Computed values

Compound  Space group  Case  Functional  Remark  Result  lab value
stannite CCdTS  -  -1.2% strain applied along the [001] axis  r²SCAN  -  lowest ω_opt(Γ) (< 0 if imaginary) 60.06 cm⁻¹  -
BP  P-6m2  -  GGA-PBEsol  -  E_form 0.78 eV atom⁻¹  BP (F-43m): formation enthalpy = -115 kJ/mol (give or take 0.024, from β-rhombohedral boron and white phosphorus, at 298 K, by fluorine combustion calorimetry)
molybdenum triselenide  P6322  -  PET-MAD-S 1.6 (machine-learned potential)  -  volume per atom 22.4 Å³ per atom  -
SrCaNi2Ag2Si4  C222  -  MACE-MPA-0 (machine-learned potential)  -  volume per atom 18.0 Å³ per atom  -
Sr2Sn  Fm-3m  -  r²SCAN  -  E_form -0.74 eV atom⁻¹  -
silver(I) chloride  P63/mmc  -  r²SCAN  -  volume per atom 21.1 Å³ per atom  AgCl (Fm-3m): volume = 21.33 Å³/atom (diffraction)
Zr3TaV4Ge4  I4mm  -  SOGGA  -  volume per atom 15.9 Å³ per atom  -
InGaTe2  R3m  -  r²SCAN+D3(BJ)  -  volume per atom 33.1 Å³ per atom  -
NaIF6  R-3  -  SevenNet-0 (machine-learned potential)  doubtful: it relaxed to a cell whose proportions differ from the given one's by over 8%  lowest ω_opt(Γ) (< 0 if imaginary) -184.3 cm⁻¹  -
BiSbAlS4Br  Cm  -  v2-sregTM  -  calculated minimum direct energy gap 1.759 eV  -
cesium bismuth bromide perovskite  -  +3% biaxial strain parallel to (0001)  GW (G0W0@r²SCAN)  -  calculated Eg 4.22 eV  unstrained Cs3Bi2Br9 (layered vacancy-ordered perovskite, P-3m1): optical gap = 2.46 eV (powder, UV-vis reflectance)
Rb2CdO2  I4/mmm  -  DD-RSH-CAM  -  calculated Eg 4.71 eV  -
Ag2In  Fd-3m  -  r²SCAN  -  theoretical density 9.123 g/cm³; ⟨dNN⟩ 2.930 Å; unit-cell edge length a 7.837 Å; ⟨dNN⟩ (Ag site, 6-fold coordination) 2.771 Å  -
RhCu2Al  I4/mmm  -  WC  -  density of states N(E) averaged over approximately EF ± 0.2 eV 0.494 states/eV per atom; mean magnitude of the group velocity on the Fermi surface 5.653 10⁵ m/s  -
Cd2Hg3Zn3Se8  P3m1  -  GGA-PBEsol  without LO-TO splitting  maximum zone-center phonon frequency (no LO-TO splitting) 226 cm⁻¹  -
SrPbMgO2ICl  Cm  -  HSE  -  ⟨dNN⟩ (Mg site, 2-fold coordination) 1.929 Å  -
CdAs2  I4122  at 4.5 GPa  GLLB-SC  -  calculated minimum direct energy gap 1.207 eV  -
CaNi2LiZn2  P-3m1  -  HSE  -  calculated Eg 0.00 eV  -
ordered Sn0.4375Si0.5625  R3m  -  PET-OMAD-S (machine-learned potential)  -  VRH shear modulus G 24.22 GPa; Hill-averaged Young's modulus 63.95 GPa; C11 92.97 GPa; C12 40.70 GPa; C13 38.56 GPa; C33 112.9 GPa  -
Li4H2O2BrCl  Pm  -  r²SCAN+D3(BJ)-ATM  doubtful: it includes the strain energy of another functional's geometry  E_form -1.77 eV atom⁻¹  -
Sr2Ga2Al2Te5S3  P1  -  GGA-PBEsol  -  ε∞ (isotropic average) 7.264; n∞ (orientational average) 2.695  -
zinc aluminum selenide  I-42m  -  LC-ωPBE  -  calculated Eg 7.79 eV  ZnAl2Se4 (I-4): band gap = 3.52 eV (13 K, optical energy gap)
Lu2IClBr4  P1  -  r²SCAN+D3(BJ)  -  volume per atom 34.4 Å³ per atom  -
PtSeS  P2/m  -  PET-OMAD-S (machine-learned potential)  doubtful: it includes the strain energy of another functional's geometry  E_form -0.38 eV atom⁻¹  -
LaZnIn2  P4/mmm  -  GGA-PBEsol  -  ρ × λ (directional average) 17.01 10⁻¹⁶ Ω m²; basal-plane ρλ 16.43 10⁻¹⁶ Ω m²; c-axis resistivity–mean free path product 18.31 10⁻¹⁶ Ω m²; νH 0.240; longitudinal sound speed in the polycrystalline material 3.866 km s⁻¹; polycrystalline transverse sound velocity 2.262 km s⁻¹  -
MgInAlO4  Imma  -  HSE  -  calculated Eg 4.39 eV  -
Fr6H2BrCl3  Cm  +3% biaxial strain parallel to (100)  r²SCAN  -  unit-cell edge length a 25.21 Å; b-axis lattice constant 5.090 Å; cell parameter along the c axis 8.822 Å; theoretical density 4.779 g/cm³; ⟨dNN⟩ 3.480 Å; shortest bond length from Cl to its first coordination sphere 3.565 Å  -
CrCo3  Pm-3m  in the unit cell of CrPd3  GGA-PBEsol  -  net magnetization 0.99 μB/atom  -
ZrV2S2Se4  C2  -  rVV10+SOC  -  density of states N(E) averaged over approximately EF ± 0.2 eV 0.520 states/eV per atom; maximum spin magnetic moment on a single atom 1.165 μB; largest orbital moment magnitude on any atom 0.028 μB  -
Cs2Li2SSe  P4mm  -  GGA-PBEsol  -  theoretical density 4.105 g/cm³; ⟨dNN⟩ 2.870 Å; unit-cell edge length a 4.512 Å; cell parameter along the c axis 7.762 Å; average Cs-site bond length (first coordination sphere) 3.622 Å  -
Ga2AlSb3  P3m1  -  HSE  -  calculated Eg 0.96 eV  -
Na4ZnAs2  R-3m  -  PET-MAD-S 1.6 (machine-learned potential)  -  VRH shear modulus G 8.92 GPa; Hill-averaged Young's modulus 23.76 GPa; C11 45.87 GPa; C12 10.07 GPa; C13 9.83 GPa; C33 61.64 GPa  -